First-principles data

compound & space group & system & method & remark & result & expt. \\
\hline
AlCu2GaS2Se2 & C2 & Ag dopant on a Cu site (site 2 of 2), 1/10 substitution & SCAN0 & - & calculated max. energy gap near E_F 3.047 eV; calculated ε(lowest unoccupied) − ε(highest occupied) 3.047 eV & - \\
Ge2N8Si3Sn & Pm & - & DFT-HSE06 & - & calculated max. energy gap near E_F 4.014 eV; calculated ε(lowest unoccupied) − ε(highest occupied) 4.014 eV & - \\
CdCsCuSe2 & Cmme & S dopant on a Se site, 1/12 substitution & r2SCAN+rVV10 & - & calculated max. energy gap near E_F 2.034 eV; calculated ε(lowest unoccupied) − ε(highest occupied) 2.034 eV & - \\
GeO4Sr2 & P21/c & Bi dopant on a Sr site (8-fold site), 1/8 substitution & DFT-r2SCAN & - & calculated max. energy gap near E_F 2.648 eV; calculated ε(lowest unoccupied) − ε(highest occupied) 1.061 eV & - \\
GeHf2O8Sn & Pmmm & N dopant on an O site (next to 1 Hf and 2 Sn), 1/24 substitution & DFT-HSE06 & - & calculated max. energy gap near E_F 2.851 eV; calculated ε(lowest unoccupied) − ε(highest occupied) 2.851 eV; M_tot per cell 1 μB; maximum local spin moment 0.754 μB & - \\
Ba5Nb4O15 & P-3m1 & Ga dopant on a Nb site (3-fold site), 1/4 substitution & DFT-HSE06 & doubtful & calculated max. energy gap near E_F 1.429 eV & undoped Ba5Nb4O15 (P-3m1): band gap = 3.8 eV \\
CdIn2Se4 & I41/amd & Zn dopant on an In site, 1/8 substitution & r2SCAN+rVV10 & - & calculated max. energy gap near E_F 0.839 eV; calculated ε(lowest unoccupied) − ε(highest occupied) 0.000 eV & undoped CdIn2Se4 (pseudocubic, P-42m): band gap = 1.61 eV (300 K, indirect, optical) \\
Cd2Mg3O7Zn2 & Cm & Ag dopant on a Zn site (site 1 of 2), 1/6 substitution & DD-RSH-CAM & doubtful & calculated max. energy gap near E_F 2.843 eV & - \\
Br2N3S2V & P-1 & neutral vacant N site (site 1 of 3), 32-atom host supercell & HSE06+D3(BJ) & doubtful: the cells may be in different spin or electronic states, so their differences needn't come from the stated change & calculated max. energy gap near E_F 1.497 eV; calculated ε(lowest unoccupied) − ε(highest occupied) 1.497 eV & - \\
orthorhombic perovskite KNbO3 & - & Br dopant on an O site (6-fold site), 1/18 substitution & DFT-HSE06 & - & calculated max. energy gap near E_F 2.882 eV; calculated ε(lowest unoccupied) − ε(highest occupied) 0.000 eV & - \\
S3Ti & P21/m & Zn dopant on a Ti site, 1/8 substitution & HSE06+D3(BJ) & - & calculated max. energy gap near E_F 0.625 eV; calculated ε(lowest unoccupied) − ε(highest occupied) 0.262 eV & undoped S3Ti (P21/m): band gap = 1.3 eV \\
cubic TeZn & - & - & DD-RSH-CAM & - & calculated max. energy gap near E_F 2.556 eV; calculated ε(lowest unoccupied) − ε(highest occupied) 2.556 eV & band gap = 2.26 eV (cubic, 300 K) \\
K2TiS3 & C2/c & - & AM05 & - & calculated max. energy gap near E_F 1.166 eV; calculated ε(lowest unoccupied) − ε(highest occupied) 1.166 eV & - \\
O6PbSrTe & P312 & - & LAK & - & calculated max. energy gap near E_F 2.540 eV; calculated ε(lowest unoccupied) − ε(highest occupied) 2.540 eV & - \\
GeSb2Te4 & R3m & Zn dopant on a Ge site, 1/4 substitution & DFT-HSE06 & - & calculated max. energy gap near E_F 0.675 eV; calculated ε(lowest unoccupied) − ε(highest occupied) 0.675 eV & - \\
rhombohedral GaLaO3 & - & Sc dopant on a Ga site, 1/6 substitution & GW (G₀W₀@HSE06) & - & calculated max. energy gap near E_F 6.438 eV; calculated ε(lowest unoccupied) − ε(highest occupied) 6.438 eV & undoped GaLaO3 (orthorhombic perovskite, Pnma): band gap = 4.4 eV \\
AlO4W & C2/m & - & DFT-HSE06 & - & calculated max. energy gap near E_F 2.364 eV; calculated ε(lowest unoccupied) − ε(highest occupied) 2.364 eV & - \\
Cd4ZnTe5 & I-4 & neutral Zn interstitial, 30-atom cell & DFT-HSE06 & - & calculated max. energy gap near E_F 1.114 eV; calculated ε(lowest unoccupied) − ε(highest occupied) 1.114 eV & Cd0.8Zn0.2Te (alloy, F-43m): optical gap = 1.57 eV (300 K, transmission cut-on energy, optical transmission) \\
Mg3Cd4S6Se & Cm & Ga substituting for Cd (site 1 of 4), 1 in 8 & DFT-HSE06 & - & calculated max. energy gap near E_F 2.445 eV; calculated ε(lowest unoccupied) − ε(highest occupied) 0.000 eV & - \\
Hf2Sn3S4Se6 & P3m1 & neutral Sn interstitial, 45-atom cell & HSE06+D3(BJ) & - & calculated max. energy gap near E_F 0.752 eV; calculated ε(lowest unoccupied) − ε(highest occupied) 0.000 eV & - \\
α-O8V2Zn3 & - & - & DD-PBE0 & - & calculated max. energy gap near E_F 4.752 eV; calculated ε(lowest unoccupied) − ε(highest occupied) 4.752 eV & band gap = 2.96 eV (powder, UV-vis absorption edge with integrating sphere) \\
ScInS2 & P63/mmc & Te substituting for S, 1 in 16 & CAM-B3LYP+SOC & doubtful: the cells may differ in a second way, such as a distortion that only some of them made, so their differences needn't come from the stated change & calculated max. energy gap near E_F 3.784 eV; calculated ε(lowest unoccupied) − ε(highest occupied) 3.784 eV & - \\
CaMoO6Sr2 & P21/c & Lu dopant on a Sr site, 1/8 substitution & DFT-HSE06 & - & calculated max. energy gap near E_F 2.831 eV; calculated ε(lowest unoccupied) − ε(highest occupied) 0.201 eV; M_tot per cell 1 μB; maximum local spin moment 0.539 μB & undoped CaMoO6Sr2 (P21/c): optical gap = 2.7 eV (at room temperature, from the onset of optical absorption) \\
CsLiMgS2 & C2/m & neutral vacant Cs site, 30-atom host supercell & DFT-HSE06 & - & calculated max. energy gap near E_F 4.042 eV; calculated ε(lowest unoccupied) − ε(highest occupied) 0.097 eV; M_tot per cell 1 μB; maximum local spin moment 0.142 μB & - \\